DFT results

compound, space group, method, heat of formation [eV per atom], observed
La2Th, "P-3m1, #164", r2SCAN meta-GGA, 0.02, -
Cs4HgTeF4, P3m1, rev-vdW-DF2, -2.21, -
AgWO2I2, I-4m2, r2SCAN+rVV10, -0.99, -
V2CAs MAX phase, -, r2SCAN meta-GGA, -0.62, -
CuBe2BS4, "Pc, #7", r2SCAN meta-GGA, -0.81, -
SiO2, R-3, r2SCAN meta-GGA, -3.01, "SiO2 (P3121): formation enthalpy = -910.9 kJ/mol (298 K, Kubaschewski thermochemical tables)"
Y2HgO2, "I4/mmm, #139", r2SCAN meta-GGA, -2.74, -
NaBiTi2O6, "P4mm, #99", r2SCAN meta-GGA, -2.59, -
CaPa2N4, "Cmcm, #63", r2SCAN meta-GGA, -1.70, -
rhombohedral PrNiO3, -, r2SCAN meta-GGA, -2.44, -
Cs3PO2S2, "Pnma, #62", r2SCAN meta-GGA, -1.79, -
LiNiIrH7, R3m, DFT (PBEsol), -0.10, -
K2PtH2, "Fdd2, #43", r2SCAN meta-GGA, -0.36, -
double perovskite Ba2CaMoO6, -, r2SCAN+rVV10, -3.02, -
HgNbVO6, "C2/m, #12", r2SCAN+D4, -2.22, -
Bi3SBr3, "C2/m, #12", r2SCAN+rVV10, -0.57, -
MnAs4, "P21/c, #14", r2SCAN+rVV10, -0.15, -
K2NiPt2Te4, "Fmmm, #69", r2SCAN+rVV10, -0.58, -
FeSe, "P4/nmm, #129", r2SCAN meta-GGA, -0.41, formation enthalpy = -75.3 kJ/mol (298 K)
Li5Ru2Al4, "R-3m, #166", DFT (PBE), -0.33, -
Ba3WO3N2, "Cc, #9", r2SCAN+rVV10, -2.22, -
Rb2TlIBr2, P-3m1, DFT (PBEsol), -1.31, -
CaB2C4, "Amm2, #38", r2SCAN meta-GGA, -0.32, -
CrP4, "C2/c, #15", r2SCAN meta-GGA, -0.32, -
BaMg3Pd2, "P6/mmm, #191", DFT (PBEsol), -0.45, -
GeSb2Se4, "R-3m, #166", r2SCAN+rVV10, -0.24, -
B2 KCl, Pm-3m, r2SCAN+rVV10, -2.26, KCl (Fm-3m): formation enthalpy = -2.262 eV/atom (298 K)
Y2PBr2, P-3m1, r2SCAN+rVV10, -2.03, -
Zn2H3(BF4), "Pmn21, #31", HSE06+D3, -1.51, -
LiPdH, "P4/mmm, #123", r2SCAN meta-GGA, -0.40, -
Sc2Ni4PbSn, P4/mmm, r2SCAN meta-GGA, -0.41, -
KBF4, "I41/amd, #141", r2SCAN+rVV10, -3.25, "KBF4 (Pnma): formation enthalpy = -1887 kJ/mol (single crystal, 298 K, reaction calorimetry)"